In the lab, AgCd2GaS4 (Pmn21) shows a band gap of 2.28 eV (single crystal, 297 K, optical absorption edge). With PBE0, we obtain for AgCd2GaS4 (Pmn21) a calculated min. direct gap of 2.88 eV.

In experiments on CaMgSi2O6 (C2/c), the bulk modulus is 113 GPa (diopside). With AM05, we obtain for CaMgSi2O6 diopside a compression modulus of 99 GPa.

In the lab, KMgF3 (Pm-3m) shows a shear modulus of 47 GPa (cubic perovskite), a Poisson's ratio of 0.234 (perovskite, single crystal, 298 K, Hill average of single-crystal constants, ultrasonic pulse), a C11 of 138.5 GPa (298 K, ultrasonic pulse superposition) and a C12 of 44.1 GPa (298 K, ultrasonic pulse superposition). Calculations on perovskite KMgF3 (Pm-3m) with revTPSS yield a rigidity modulus μ of the isotropic aggregate of 47.5 GPa, a polycrystalline elastic modulus E of 116 GPa, a polycrystalline Poisson's ratio ν of 0.222, a C11 of 134 GPa, a C12 of 37.0 GPa and a C13 of 37.0 GPa.

When CdCl2 (R-3m) is measured, the band gap is 6.4 eV (single crystal, near-normal-incidence reflectance). Calculations on CdCl2 (R-3m) with HSE06+D3 yield a calculated min. direct gap of 5.12 eV.